Calculated properties

- tungsten hydride (WH) [P6_3/mmc, hexagonal], -1.5% biaxial strain parallel to (0001): MACE-MPA-0 (machine-learned potential) (remark: without LO-TO splitting) ω_max(Γ) 1201 cm-1
- ZnBe4SSe4 [I-4m2]: r²SCAN (remark: without LO-TO splitting) ω_max(Γ) 598 cm-1
- gallium aluminum arsenide (GaAl2As3) [Immm, orthorhombic]: PBEsol (remark: without LO-TO splitting) ω_max(Γ) 244 cm-1
- indium aluminum antimonide (InAlSb2) [P-4m2, tetragonal], +1.6% equibiaxial strain in (001), other strain components zero: HSE06 (remark: without LO-TO splitting) ω_max(Γ) 315 cm-1
- hafnium zirconium nitride (Hf3ZrN) [Pm-3m, cubic]: r²SCAN (remark: without LO-TO splitting) ω_max(Γ) 468 cm-1
- AgZn2BO4 [I-42m, tetragonal]: PBEsol (remark: without LO-TO splitting) ω_max(Γ) 872 cm-1
- ThTeF2 [Pmmn], -0.8% uniaxial strain along [001]: PBEsol (remark: without LO-TO splitting) ω_max(Γ) 384 cm-1
- Hg5S3SeTe [R3m]: r²SCAN (remark: without LO-TO splitting) ω_max(Γ) 269 cm-1
- YCu4Zn2 intermetallic [I4/mmm, tetragonal]: PBEsol (remark: without LO-TO splitting) ω_max(Γ) 278 cm-1
- ZrPtNi4 [F-43m], at 5 GPa: HSE03 (remark: without LO-TO splitting) ω_max(Γ) 389 cm-1
- Zr2Ir intermetallic [I4/mcm, tetragonal]: PET-MAD-S 1.6 (machine-learned potential) (remark: without LO-TO splitting) ω_max(Γ) 193 cm-1
- rock salt ScN [Fm-3m, cubic], +3% equibiaxial strain in (110), other strain components zero: HSE06 (remark: without LO-TO splitting) ω_max(Γ) 267 cm-1 [measured: ScN (Fm-3m): highest zone-centre phonon 340.7 cm⁻¹ (film, spectroscopic ellipsometry)]
- Be3HgS3Se [P3m1]: r²SCAN (remark: without LO-TO splitting) ω_max(Γ) 638 cm-1
- TaNb intermetallic [Fd-3m, cubic]: r²SCAN (remark: without LO-TO splitting) ω_max(Γ) 202 cm-1
- BaCuSn intermetallic [P-6m2, hexagonal], using the BaAuSn cell parameters: HSE06 (remark: without LO-TO splitting) ω_max(Γ) 115 cm-1
- MgTiIrGa intermetallic [F-43m, cubic]: PBEsol (remark: without LO-TO splitting) ω_max(Γ) 341 cm-1